Formula  Symmetry  Case  Theory  Remark  Result  measured
Na2SnF6  P-31m  -  PET-MAD-S 1.6 (machine-learned potential)  -  lowest zone-center optical phonon frequency (negative if imaginary) 57.88 cm^-1  -
Ir  -  (111) biaxial strain, ε = -1.6%  vdW-DF2  -  N(E) within ~0.2 eV of E_F 1.112 states/eV per atom; mean Fermi speed 6.766 10⁵ m/s; direction-averaged ω_p 9.805 eV; ab-plane unscreened plasma frequency 9.816 eV; ħω_p,c 9.784 eV; orientation-averaged ρλ product 3.867 10⁻¹⁶ Ω m²  Ir (Fm-3m): product of resistivity and mean free path = 3.8 10⁻¹⁶ Ω m² (film, 295 K, by Fuchs' model, Fuchs-Sondheimer fit of resistivity against thickness)
Si2CGe  P63mc  -1.5% biaxial strain in the (0001) plane  HSE06  -  calculated energy band gap 0.00 eV  -
trigonal AlSnSe₃  P-31m  lattice fixed to that of InSnSe₃  rVV10  -  N(E) within ~0.2 eV of E_F 0.128 states/eV per atom  -
Pt2Cu2AsPS4  Cm  at 12 GPa  PBEsol  -  N(E) within ~0.2 eV of E_F 0.049 states/eV per atom  -
cubic Ni₆In₂N  Fm-3m  -  PET-OMat-S (machine-learned potential)  -  modulus of rigidity (Hill average) 47.90 GPa; Young's modulus E in the Hill approximation 130.2 GPa; elastic stiffness c11 192.4 GPa; elastic stiffness c12 134.9 GPa; elastic stiffness c44 67.44 GPa; Hill-averaged Poisson ratio 0.359  -
NiCuZnAl  F-43m  -  PET-OMat-S (machine-learned potential)  without LO-TO splitting  highest Γ-point phonon frequency 284 cm^-1  -
tetragonal Sr₂MnO₂Cl₂  I4/mmm  -  rVV10  -  volume per atom 18.4 Å^3/atom  -